At the r2SCAN meta-GGA level, TaRu2Al in P4/mmm shows a min. optical phonon freq. at Γ (imag. as negative) of 142.0 cm^-1, an ab-plane electron-phonon resistivity at 300 K of 8.498 micro-ohm cm, a phonon-limited electrical resistivity ρc at 300 K of 23.16 micro-ohm cm, an e-ph coupling constant of 0.181 and an electron mean free path at 300 K of 38.81 nm. According to optB86b-vdW, face-centered cubic Rh has an atomic volume of 13.8 Å3/atom. When Rh (Fm-3m) is measured, the volume is 13.75 Å³/atom (diffraction). According to r2SCAN meta-GGA, trigonal ordered In₀.₅Al₀.₅P in P3m1, no. 156 has an electron effective mass m* of 0.40 mₑ. According to SevenNet-l3i5 (machine-learned potential), cubic K3Bi in Fm-3m has an atomic volume of 41.6 Å3/atom. In experiments on K3Bi (P63/mmc), the volume is 45.17 Å³/atom (diffraction). At the GFN1-xTB (tight binding) level, tetragonal ordered InP₀.₇₅As₀.₂₅ in I4̄2m, no. 121 shows an atomic volume of 26.9 Å3/atom. At the DFT (PBEsol) level, tetragonal Al1 Co2 Nb1 in P4/mmm, no. 123 (remark: without LO-TO splitting) shows an ω_max(Γ) of 350 cm^-1. According to r2SCAN meta-GGA, rhombohedral C2 Si1 Ta1 in R3̄m, no. 166 has a ρλ perpendicular to the c-axis of 11.85 10⁻¹⁶ Ω m² and a product of resistivity and electron mean free path along the c direction of 9.128 10⁻¹⁶ Ω m². At the DFT (PBEsol) level, omeiite (OsAs₂) (remark: without LO-TO splitting) shows an ω_max(Γ) of 324 cm^-1. According to DFT (PBE), Ir2Sb in Fm-3m (remark: without LO-TO splitting) has an ω_max(Γ) of 217 cm^-1. According to DFT (PBEsol), tetragonal C2 Ta1 Zr1 in P4/mmm, no. 123 ((1+1) SL) has a density of 10.49 g/cm³, an average nearest-neighbor distance of 2.264 angstrom, a cell parameter a of 3.219 angstrom, a cell length c of 4.527 angstrom, a mean bond length at the Zr site for 6-fold coordination of 2.272 angstrom and a mean bond length at the Ta site for 6-fold coordination of 2.272 angstrom. At the DFT (PBEsol) level, cubic Al1 Ru1 Ti1 W1 in F4̄3m, no. 216 (remark: without LO-TO splitting) shows an ω_max(Γ) of 330 cm^-1. According to r2SCAN meta-GGA, tetragonal B1 Hf1 Si1 Zr1 in P4/mmm, no. 123 has an intrinsic resistivity at 300 K of 12.0 micro-ohm cm. According to DFT (PBEsol), tetragonal C4 Nb2 Ta1 V1 in I4̄m2, no. 119 (remark: without LO-TO splitting) has an ω_max(Γ) of 684 cm^-1. According to PET-OMAD-S (machine-learned potential), Sr in Im-3m has a VRH shear modulus G of 8.05 GPa, an isotropic Young's modulus in the Voigt–Reuss–Hill (VRH) scheme of 19.63 GPa, an elastic stiffness c11 of 15.67 GPa, an elastic stiffness c12 of 9.59 GPa, an elastic stiffness c44 of 15.09 GPa and a polycrystalline Poisson's ratio ν (Hill average) of 0.218. When Sr (fcc, Fm-3m) is measured, the Young's modulus is 16 GPa and the Poisson's ratio is 0.28 (polycrystal). When Sr (α (A1), Fm-3m) is measured, the shear modulus is 6.03 GPa (298 K). According to DFT (PBE), Ti2TaRu3 in P4/mmm has a theoretical energy gap of 0.00 eV. At the r2SCAN meta-GGA level, trigonal C1 Ta1 W1 in P3m1, no. 156 shows a bulk modulus of 300 GPa. At the PET-OMAD-S (machine-learned potential) level, layered LiRhO₂ shows a VRH shear modulus G of 48.14 GPa, an isotropic Young's modulus in the Voigt–Reuss–Hill (VRH) scheme of 127.5 GPa, an elastic stiffness c11 of 245.0 GPa, an elastic stiffness c12 of 116.9 GPa, an elastic stiffness c13 of 71.68 GPa and an elastic stiffness c33 of 142.2 GPa. According to PBE+D3, ZnO in F-43m (+2.4% biaxial strain in the (001) plane) has an atomic volume of 12.3 Å3/atom. In experiments on unstrained ZnO (P63mc), the volume is 11.90 Å³/atom (298 K, diffraction). At the DFT-LDA level, rhombohedral B1 In1 N1 Sb1 in R3m, no. 160 shows a theoretical energy gap of 0.00 eV. According to DFT-LDA, AuCu3-type YIn3 in Pm-3m (at 2 GPa) has an atomic volume of 22.4 Å3/atom. In the lab, YIn3 (Pm-3m) at ambient pressure shows a volume of 24.33 Å³/atom (diffraction). According to PET-MAD-S 1.6 (machine-learned potential), NaCuSi in P63/mmc has a VRH shear modulus G of 16.79 GPa, an isotropic Young's modulus in the Voigt–Reuss–Hill (VRH) scheme of 44.74 GPa, an elastic stiffness c11 of 108.7 GPa, an elastic stiffness c12 of 84.68 GPa, an elastic stiffness c13 of 16.55 GPa and an elastic stiffness c33 of 39.44 GPa. At the DFT (PBEsol) level, hexagonal InN (biaxially strained by +1.5% in the (0001) plane) shows a bulk modulus of 125 GPa. In experiments on unstrained InN (wurtzite, P63mc), the bulk modulus is 139 GPa (from measured elastic constants). According to PET-OMAD-S (machine-learned potential), rhombohedral ordered Si₀.₅Sn₀.₅ in R3̄m, no. 166 has an atomic volume of 26.5 Å3/atom. According to DFT (PBE), zinc-blende SiGe in F-43m (-0.8% biaxial strain in the (001) plane) has an atomic volume of 21.9 Å3/atom.